Calculated properties

Formula & Symmetry & System & Method & Calculated band gap [eV] & measured \\
\hline
Ta2CrFe & Fm-3m & +3% biaxial strain in the (001) plane & HSE06 & 0.00 & - \\
SrY2O4 & Fd-3m & on the lattice of SrIn2O4 & DD-RSH-CAM & 7.32 & unstrained SrY2O4 (Pnma): band gap 6.1 eV (vacuum-ultraviolet reflectance) \\
Al2InTe3 & C2/m & - & LDA & 1.18 & - \\
Ni2IrRu3 & P3m1 & - & AM05 & 0.00 & - \\
GaTiCa & P4/nmm & lattice fixed to that of CaScGa & HSE06 & 0.00 & - \\
Al2GaBN4 & I-4 & under an applied pressure of 6 GPa & PBE0 & 5.09 & - \\
Sn2Mn2Sr & I4/mmm & - & SCAN+rVV10 & 0.00 & - \\
InMoCa2N & P4/mmm & - & r2SCAN & 0.00 & - \\
MgCrO4 (magnesium chromate) & I4_1/amd & - & mBEEF & 2.13 & - \\
In2RaBr6 & R3 & - & HSEsol & 3.41 & - \\
AgVZr & P4/nmm & under an applied pressure of 5 GPa & r2SCAN & 0.00 & - \\
Zn3CaO4 & R-3m & - & LDA & 1.58 & - \\
Sn2CdPbTe4 & P2/m & -2.4% strain along [001], no Poisson relaxation & HSE06 & 0.00 & - \\
Ca2Ba2As2O & I4/mmm & - & HSE06 & 1.14 & - \\
HP-bismuth oxide & - & (10-10) biaxial strain, ε = -1.6% & HSE06 & 2.69 & unstrained Bi2O3 (α): band gap 2.85 eV (indirect) \\
ScNa2PS4 & P2/m & - & RS-DDH & 1.76 & - \\
Al2NiAg3La2 & P3m1 & - & r2SCAN+rVV10 & 0.00 & - \\
PtNiMo2Ti8 & I4/mmm & +1.5% biaxial strain parallel to (100), zero out-of-plane strain & HSE06 & 0.00 & - \\
Co3N (tricobalt nitride) & P6_322 & - & optB88-vdW & 0.00 & - \\
Ba2AlTaO6 (barium aluminum tantalate) & Fm-3m & - & PBEsol & 3.65 & - \\
AlAg8 & I4/mmm & +3% biaxial strain parallel to (110), zero out-of-plane strain & HISS & 0.00 & - \\
Cd2SrO3 & Immm & - & HSE06 & 1.31 & - \\
TaNiGa & F-43m & - & B1WC & 0.74 & - \\
SiS2 (silicon disulfide) & Pnnm & - & MS1 & 1.49 & - \\
CdMgO2 & I-42d & - & MVS & 1.93 & - \\
In2Au2Lu & I4/mmm & lattice fixed to that of LaAu2In2 & HSE06 & 0.00 & - \\
B2NP & P-4m2 & at 4 GPa & r2SCAN & 1.46 & - \\
Hf2GeTiO8 & Cmm2 & lattice fixed to that of Hf2ZrTiO8 & r2SCAN+D3(BJ)-ATM & 2.46 & - \\
PbCoTi2 & F-43m & - & r2SCAN+SOC & 0.00 & - \\
Te4As3PCl4 & P3m1 & - & HSE06+D3 & 1.70 & - \\
Cu2Zn4Ni & I4/mmm & - & HSE06 & 0.00 & - \\
KScSe2 & R-3m & on the lattice of KScS2 & HISS & 2.39 & - \\